First-principles data

orthorhombic ordered Zr0.5Ti0.5Si (Pmc2_1, orthorhombic), +2% uniaxial strain along [001], other dimensions held
functional: PBEsol
calculated band-gap energy: 0.0 eV

CsCl-type cesium iodide
functional: GW (G0W0 from LDA)
calculated band-gap energy: 5.5 eV
experiment: band gap 6.2 eV

rhombohedral Bi2AlRuO6 (R3, rhombohedral)
functional: PBEsol
calculated band-gap energy: 0.0 eV

Pt2GaBi (Pmmn), -3% biaxial strain in the (001) plane
functional: rev-vdW-DF2
remark: doubtful: the cell isn't fully relaxed
calculated band-gap energy: 0.0 eV

Sn3C5, nanosheet
functional: HSE06
remark: doubtful: the step to a band edge, which was taken from another method's bands, may not hold here
calculated band-gap energy: 0.0 eV

rhombohedral BaNiSe2 (R-3m, rhombohedral), +1% biaxial strain in the (0001) plane
functional: optB88-vdW
calculated band-gap energy: 0.4 eV

tetragonal MoCuCo2 (P4/mmm, tetragonal)
functional: WC
calculated band-gap energy: 0.0 eV

In3Ga2P5 (I-4m2), -2.4% uniaxial strain along [100]
functional: PBE
calculated band-gap energy: 0.6 eV

rhombohedral ordered Cd0.5Hg0.5Se (R3m, rhombohedral), -1% biaxial strain in the (0001) plane
functional: PBE+D3(BJ)
calculated band-gap energy: 0.0 eV

BiIn2SbTe6, nanosheet, -1% uniaxial strain along a shortest lattice vector
functional: PBEsol
remark: doubtful: the gap is so narrow that the bands may be crossed or inverted
calculated band-gap energy: 0.1 eV

hexagonal germanium telluride (P6_3mc, hexagonal)
functional: HSE06@PBE
calculated band-gap energy: 0.8 eV
experiment: GeTe (amorphous): optical gap 0.52 eV (298 K, photon energy where absorption coefficient is 100 cm-1)

Ga7P4Sb3 (Cm), +1.5% biaxial strain in the (001) plane
functional: PW91
remark: doubtful: the gap is so narrow that the bands may be crossed or inverted
calculated band-gap energy: 0.1 eV

CuAu-ordered In0.5Ga0.5Sb
functional: r²SCAN+rVV10
remark: doubtful: so small a gap may close between the k-points
calculated band-gap energy: 0.1 eV
experiment: In0.5Ga0.5Sb (alloy, F-43m): band gap 0.43 eV

InGa2N3 (Cm), Cm order with 50% unlike pairs
functional: optB88-vdW
calculated band-gap energy: 0.8 eV

orthorhombic calcium chloride (Pnnm, orthorhombic)
functional: LDA
calculated band-gap energy: 5.1 eV
experiment: band gap 10.5 eV (single crystal, XPS and quantum yield)

CdSn3S4 (P4mm), at 2 GPa
functional: LDA
calculated band-gap energy: 0.0 eV

trigonal ordered InP0.5Sb0.5 (P3m1, trigonal), at 4 GPa
functional: LDA
calculated band-gap energy: 0.0 eV

tetragonal AgIn4 (I4/mmm, tetragonal)
functional: PW91
calculated band-gap energy: 0.0 eV

monoclinic W3MoS4Se4 (Cm, monoclinic)
functional: HSE06@PBE
calculated band-gap energy: 1.2 eV

orthorhombic TaNbO5 (Pmn2_1, orthorhombic)
functional: HSE06@PBE
calculated band-gap energy: 4.0 eV

MgZn3S4 (P3m1), -0.75% biaxial strain in the (0001) plane
functional: HSE06
calculated band-gap energy: 3.6 eV
experiment: Zn0.75Mg0.25S (alloy, P63mc): band gap 3.95 eV (film, 300 K, optical transmission)

cubic La3YN (Pm-3m, cubic)
functional: PBE
calculated band-gap energy: 0.0 eV

orthorhombic CSi3O8 (Fmm2, orthorhombic)
functional: PBE
calculated band-gap energy: 5.3 eV

α-germanium selenide, -2% biaxial strain in the (100) plane
functional: rev-vdW-DF2
calculated band-gap energy: 0.2 eV
experiment: unstrained GeSe (Pnma): band gap 1.0 eV (single crystal, optical absorption)

hexagonal LaPrZn6Si4 (P6/mmm, hexagonal), +1.2% biaxial strain in the (0001) plane
functional: r²SCAN
calculated band-gap energy: 0.0 eV

Mn3Ru3Ge2 (Amm2), on the lattice of Mn3Co3Ge2
functional: PBE
calculated band-gap energy: 0.0 eV

Sr2RuNbO6 (P4/mmm)
functional: HSE06
calculated band-gap energy: 0.0 eV

monoclinic ordered W0.375Mo0.625 (C2/m, monoclinic)
functional: LDA
calculated band-gap energy: 0.0 eV

InMnBr3 (R3m)
functional: HSEsol
remark: not the ground state
calculated band-gap energy: 2.5 eV

Fe3GaO6 (R3)
functional: PBEsol
calculated band-gap energy: 0.5 eV

orthorhombic FeCoNi (Imm2, orthorhombic), +0.5% uniaxial strain along [010]
functional: PBEsol
calculated band-gap energy: 0.0 eV

Sc5AlIn2N8 (P2), -1.5% biaxial strain in the (001) plane
functional: PBEsol
calculated band-gap energy: 1.2 eV